intermetallic YPd$_{2}$Ga (space group Pnma) by DFT (r2SCAN) => enthalpy of formation -0.92 eV/atom
Ce4Ni3Pt (space group Pmm2) by DFT (r2SCAN) => enthalpy of formation -0.48 eV/atom
intermetallic Sr$_{5}$Al$_{6}$ (space group P$\bar{6}$m2) by DFT (r2SCAN) => enthalpy of formation -0.26 eV/atom
Sr$_{2}$Al$_{2}$SiO$_{7}$ (space group P2$_{1}$) by DFT (r2SCAN) => enthalpy of formation -3.33 eV/atom [observed: Sr2Al2SiO7 (P-421m): formation enthalpy = -941.83 kcal/mol (298 K)]
sodium lanthanum sulfide (NaLaS$_{2}$) (space group I4$_{1}$/amd) by r2SCAN+rVV10 => enthalpy of formation -2.13 eV/atom
tantalum molybdenum oxide (TaMo$_{2}$O$_{6}$) (space group P4$_{2}$/mnm), no spin by hybrid DFT (HSE06) => enthalpy of formation -2.14 eV/atom
Sr4PtO6 (space group R-3c) by r2SCAN+rVV10 => enthalpy of formation -2.55 eV/atom
titanium manganese silicide (TiMnSi$_{2}$) (space group Pbam) by DFT (r2SCAN) => enthalpy of formation -0.58 eV/atom
aluminum titanium oxide (AlTi$_{2}$O$_{5}$) (space group Cmcm) by DFT (r2SCAN) => enthalpy of formation -3.25 eV/atom
intermetallic MgPd$_{6}$Sn (space group P4/mmm) by r2SCAN+rVV10 => enthalpy of formation -0.48 eV/atom
calcium nickel tungsten oxide (Ca$_{7}$Ni$_{12}$WO$_{32}$) (space group P1) by r2SCAN+U => enthalpy of formation -1.60 eV/atom
Sb8Te9 (space group R-3m) by r2SCAN+rVV10 => enthalpy of formation -0.12 eV/atom
strontium cobalt oxide (Sr$_{4}$CoO$_{6}$) (space group R$\bar{3}$c) by DFT (r2SCAN) => enthalpy of formation -2.50 eV/atom
magnesium mercury tin phosphide (MgHgSn$_{2}$P$_{4}$) (space group I$\bar{4}$) by DFT (r2SCAN) => enthalpy of formation -0.21 eV/atom
CaGa2Al2 (space group I4/mmm) by DFT (r2SCAN) => enthalpy of formation -0.41 eV/atom
BiSb$_{2}$Te$_{3}$ (space group P$\bar{3}$m1) by r2SCAN+rVV10 => enthalpy of formation -0.16 eV/atom
vanadium ruthenium boride (VRu$_{15}$B$_{24}$) (space group P3m1) by DFT (r2SCAN) => enthalpy of formation -0.36 eV/atom
intermetallic YFe$_{3}$ (space group P6$_{3}$/mmc) by DFT (r2SCAN) => enthalpy of formation 0.01 eV/atom
gadolinium cobalt boride (GdCo$_{12}$B$_{6}$) (space group R$\bar{3}$m) by DFT (r2SCAN) => enthalpy of formation -0.24 eV/atom
Cs3CaEu4Mo8O32 (space group P1) by DFT (r2SCAN) => enthalpy of formation -2.55 eV/atom
Cu$_{2}$MgGeSe$_{4}$ (space group Pmn2$_{1}$) by DFT (r2SCAN) => enthalpy of formation -0.58 eV/atom
Pd by r2SCAN+rVV10 => enthalpy of formation 0.00 eV/atom
α-SnO by r2SCAN+rVV10 => enthalpy of formation -1.43 eV/atom [observed: formation enthalpy = -285.8 kJ/mol (298 K, Barin thermochemical tables)]
sodalite-type Sr$_{4}$Al$_{6}$O$_{12}$Se by DFT (r2SCAN) => enthalpy of formation -3.25 eV/atom